{"compound": "Pt2GeSn", "space_group": "Pmmn", "system": "(100) surface, 11.9 Å film", "method": "BLYP", "remark": "doubtful", "DOS within ~0.2 eV of E_F [states/eV per atom]": 0.378}
{"compound": "Sc2Ru3Ni", "space_group": "R-3m, rhombohedral", "method": "r2SCAN", "a-axis lattice constant [Å]": 5.093, "lattice constant c [Å]": 12.44, "ρ [g/cm³]": 8.053, "average nearest-neighbour interatomic distance [Å]": 2.686, "mean separation ⟨d⟩ between scandium and its 16 closest neighbors [Å]": 3.017}
{"compound": "(0001) Au surface", "space_group": "R-3m, rhombohedral", "system": "4.8 Å film", "method": "r2SCAN+SOC", "remark": "doubtful", "WF [eV]": 5.6, "experiment": "Au (Fm-3m): work function 4.9 eV (value at 0 K)"}
{"compound": "InGaSe2", "space_group": "Pmm2, orthorhombic", "method": "MACE-MPA-0+D3(BJ) (machine-learned potential)", "VRH shear modulus G [GPa]": 16.10, "Young's modulus (Voigt–Reuss–Hill average) [GPa]": 41.13, "Poisson's ratio (Voigt–Reuss–Hill average)": 0.277}
{"compound": "(311) L12 TaCo3 surface", "space_group": "Pm-3m, cubic", "system": "6.5 Å film", "method": "r2SCAN", "DOS within ~0.2 eV of E_F [states/eV per atom]": 0.738, "spin polarisation near the Fermi level [%]": -63.42, "maximum atom-resolved spin moment [μB]": 1.769}
{"compound": "In2GaAs2Sb", "space_group": "Pm, monoclinic", "method": "SOGGA", "formation energy [eV atom⁻¹]": -0.1}
{"compound": "ScGeSbTe4", "space_group": "P1", "system": "neutral Ge vacancy (site 2 of 2), 28-atom cell, from the pure elements", "method": "HSE06", "remark": "doubtful: it includes the strain energy of another functional's geometry", "energy of formation [eV]": 0.7}
{"compound": "CdTe", "space_group": "Pnma, orthorhombic", "method": "SevenNet-0 (machine-learned potential)", "average volume per atom [Å³/atom]": 37, "experiment": "CdTe (F-43m): volume 34.01 Å³/atom (diffraction)"}
{"compound": "Hf5ZrN4O6", "space_group": "Cm, monoclinic", "system": "V_N[0] (site 1 of 4), 32-atom cell", "method": "r2SCAN", "average outward breathing displacement of the defect's nearest neighbours [Å]": 0.020, "largest displacement of a host atom [Å]": 0.165}
{"compound": "Co2PtNiAl2", "space_group": "P4mm, tetragonal", "method": "PBEsol", "formation energy [eV atom⁻¹]": -0.4}
{"compound": "(100) Cs2CuBrCl6 surface", "space_group": "I4/mmm, tetragonal", "system": "15.0 Å film", "method": "LDA", "VBM depth below vacuum [eV]": 6.7}
{"compound": "(001) scheelite-type SrZnF4 surface", "system": "11.6 Å film", "method": "PBEsol", "γ_surf [J/m^2]": 0.5}
{"compound": "Zr3PtPd2Al3", "space_group": "P31m", "system": "Ni substituting for Pd, 1 in 6", "method": "r2SCAN+rVV10", "DOS within ~0.4 eV of E_F [states/eV per atom]": 0.605}
{"compound": "Co6Ga5Ge", "space_group": "Cmmm, orthorhombic", "method": "PET-OMat-S (machine-learned potential)", "compression modulus [GPa]": 166}
{"compound": "PtTeSe4", "space_group": "C2/m, monoclinic", "method": "rVV10", "average interlayer spacing [Å]": 5.330}
{"compound": "Sc2ZrTi3Mn2P4", "space_group": "Cm, monoclinic", "method": "SevenNet-l3i5 (machine-learned potential)", "formation energy [eV atom⁻¹]": -1.0}